Computed values

compound, space group, case, functional, remark, calculated E_gap [eV], experimental value
Li2O (lithium oxide), "Fm-3m, #225", +3.6% biaxial strain in the (001) plane, r²SCAN+D3(BJ), -, 5.46, unstrained Li2O (Fm-3m): optical gap 6.6 eV (optical absorption)
TaCo2Ag, "Fm-3m, #225", -, DFT (PBE), -, 0.00, -
rock-salt cesium fluoride, "Fm-3m, #225", -, GW (G0W0@LDA), -, 8.25, band gap 9.9 eV (rocksalt)
Sn4Ge3Si5, "Cm, #8", at 4 GPa, DFT (PBE), doubtful: so small a gap may close between the k-points, 0.02, -
GaAlSb2, Cm, -, r2SCAN meta-GGA, -, 0.71, -
Na2PtO6, R-3, -, HSE06 hybrid DFT, -, 2.69, -
MoSi2-type TaNi2, -, at 9 GPa, r2SCAN meta-GGA, -, 0.00, -
ScGe2SbS5, -, "two-dimensional structure, +1% biaxial strain in its plane", HSE06 hybrid DFT, -, 1.18, -